DFT results

PdMnFe2 (space group Fm-3m, #225), under 10 GPa pressure by SevenNet-l3i5 (machine-learned potential) => volume 12 Å³ per atom
CaLa3Te4 (space group Cmmm) by r2SCAN => volume 34 Å³ per atom
Ir3Ni2Cu (space group P3m1) by MACE-MPA-0 (machine-learned potential) => volume 13 Å³ per atom
SnCd2PbTe4 (space group Pmmm, #47) by PBEsol => volume 30 Å³ per atom
CuRu3Ti4 (space group Fmmm, #69) by PBEsol => volume 14 Å³ per atom
ordered Sn0.5Ge0.5O2 (space group Cmmm, #65) by r2SCAN => volume 11 Å³ per atom
Al9Rh5Cu (space group R3, #146), under 6 GPa pressure by PBEsol => volume 15 Å³ per atom
GaNi2La (space group P6_3/mmc, #194) by r2SCAN => volume 18 Å³ per atom
ordered Hf0.5Zr0.5Mo2O8 (space group C2, #5), under biaxial strain of +1% in the (001) plane by r2SCAN => volume 13 Å³ per atom
WHf2Si2Ge (space group Cmmm, #65) by PET-MAD-S 1.6 (machine-learned potential) => volume 16 Å³ per atom
CaPt6B2 (space group P6/mmm), at 3 GPa by HSE06 => volume 16 Å³ per atom
HfCs2ClBr5 (space group I4mm, #107) by WC => volume 35 Å³ per atom
ordered Cs0.5Rb0.5Ag3Te2 (space group C2/m, #12), +1.6% strain applied along the [001] axis by HSE06 => volume 40 Å³ per atom
ordered In0.25Al0.75As0.125P0.125Sb0.75 (space group Cm, #8), under biaxial strain of -3% in the (001) plane by r2SCAN => volume 27 Å³ per atom
ordered Zr0.5Ti0.5N (space group C2/m, #12) by PBEsol => volume 11 Å³ per atom
AlYO2S (space group P4mm, #99), under biaxial strain of -1.2% in the (001) plane by SevenNet-l3i5 (machine-learned potential) => volume 15 Å³ per atom
Mn3Pd (space group P-4m2) by PBEsol => volume 13 Å³ per atom
GaTa2C MAX phase (space group P6_3/mmc, #194), under biaxial strain of -2% in the (0001) plane by BLYP => volume 15 Å³ per atom
ordered LaNiSn0.5Si0.5P (space group P4mm, #99) by PET-OMat-S (machine-learned potential) => volume 21 Å³ per atom
SnNa2MgSe4 (space group I-4, #82) by PBEsol+SOC => volume 29 Å³ per atom
Hf4Mg2CN (space group P-3m1, #164) by r2SCAN (remark: doubtful) => volume 18 Å³ per atom
Al2Ba2O5 (space group P4/mmm, #123), under 20 GPa pressure by PBEsol => volume 12 Å³ per atom
MnK2GeF6 (space group R-3, #148), under biaxial strain of +1% in the (0001) plane by PET-OMat-S (machine-learned potential) => volume 16 Å³ per atom
ordered CdS0.4Se0.4Te0.2 (space group P-1, #2) by MACE-MPA-0 (machine-learned potential) => volume 24 Å³ per atom
CuAg3Si2Se6 (space group P1), at 2 GPa by PET-OMat-S (machine-learned potential) => volume 23 Å³ per atom
PdTa2S6 (space group C2/m, #12), under biaxial strain of +1% in the (100) plane by HSE06+D3(BJ) => volume 18 Å³ per atom [experiment: unstrained PdTa2S6 (C2/m): volume = 19.25 Å³/atom (diffraction)]
HfSiO4 (space group F-43m, #216), -2.4% strain applied along the [110] axis by r2SCAN => volume 23 Å³ per atom [experiment: unstrained HfSiO4 (I41/amd): volume = 10.73 Å³/atom (diffraction)]
Pb2HgS2Te (space group I-4m2) by r2SCAN => volume 35 Å³ per atom
Au3RbS2 (space group C2/m, #12) by r2SCAN => volume 28 Å³ per atom
NbGaBa2O6 (space group Fm-3m, #225) by PBEsol => volume 13 Å³ per atom
Fe2CoSi (space group Fm-3m, #225) by MACE-MPA-0 (machine-learned potential) => volume 11 Å³ per atom
EuBr3 (space group Cmcm) by r2SCAN+D3(BJ) => volume 30 Å³ per atom